Calculated properties

In2GaAl2Sb5 in Cm | SCAN | electron effective mass m*: 0.03 m₀
VHfO<sub>4</sub> in Pmn2<sub>1</sub> | PBEsol | D(E) averaged from about 0.4 eV below to about 0.4 eV above E<sub>F</sub>: 0.419 states/eV per atom | largest atomic spin magnetic moment: 0.984 Bohr magnetons | total energy with respect to the I-4m2 structure: -1.53 meV atom⁻¹
fluorite-type cobalt disilicide, -3% biaxial strain in the (001) plane | GFN1-xTB (tight binding) | total energy per atom referenced to zero strain: 11.23 meV atom⁻¹ | average of the two in-plane principal stresses (tension taken as positive): -4.038 GPa
ZnMgO<sub>2</sub> in Cm, -1.5% uniaxial strain along [100] | PBE | electron effective mass m*: 0.26 m₀
B20 CoSi in P213 | MACE-MPA-0 (machine-learned potential) | bulk modulus: 254 GPa [measured: bulk modulus 207 GPa]
Ag in Im-3m | r2SCAN | Fermi velocity averaged over the Fermi surface: 14.70 10⁵ m/s
Li<sub>10</sub>LaBa in Pmmm, on the lattice of BaLaAg10 | PBEsol | D(E) averaged from about 0.4 eV below to about 0.4 eV above E<sub>F</sub>: 0.845 states/eV per atom
Hf2Zr2SnS10 in P-3m1, +0.75% biaxial strain in the (0001) plane | PBE+D3(BJ) | V/N: 22 A^3/atom
VW<sub>3</sub>GeSi<sub>7</sub> in I4mm | PBE | D(E) averaged from about 0.4 eV below to about 0.4 eV above E<sub>F</sub>: 0.259 states/eV per atom
ReW<sub>2</sub>NbS<sub>8</sub> in Pmm2 | PBEsol | orientationally averaged effective hole mass (harmonic average): 0.722 m₀
PbSi<sub>5</sub>C<sub>6</sub> in P3m1, -3.6% biaxial strain in the (0001) plane | HSE06 | calculated VBM–CBM gap: 0.2 eV
GaInScN<sub>3</sub> in P3m1, -2.4% biaxial strain in the (10-10) plane, other dimensions held | WC | electron effective mass m*: 0.41 m₀
Al<sub>2</sub>GaInSb<sub>4</sub> in Amm2 | PET-MAD-S 1.6 (machine-learned potential) (remark: without LO-TO splitting) | highest phonon wavenumber at q = 0 (without LO–TO splitting): 314 cm-1
Zr<sub>2</sub>PbBaO<sub>6</sub> in I4mm, +1.6% biaxial strain in the (001) plane | PBEsol | V/N: 15 A^3/atom
Cd3Hg3Be5ZnS12 in P31m, -1.5% biaxial strain in the (0001) plane | MACE-MPA-0 (machine-learned potential) | total energy per atom referenced to zero strain: 2.780 meV atom⁻¹ | average of the two in-plane principal stresses (tension taken as positive): -1.478 GPa
ZrSSe, freestanding sheet | r2SCAN | average distance from each atom to its closest neighbor: 2.612 Å | distance between the outermost atomic planes: 2.994 Å | a-axis lattice constant: 3.750 Å | average nearest-neighbor distance at the 6-coordinate Zr site: 2.634 Å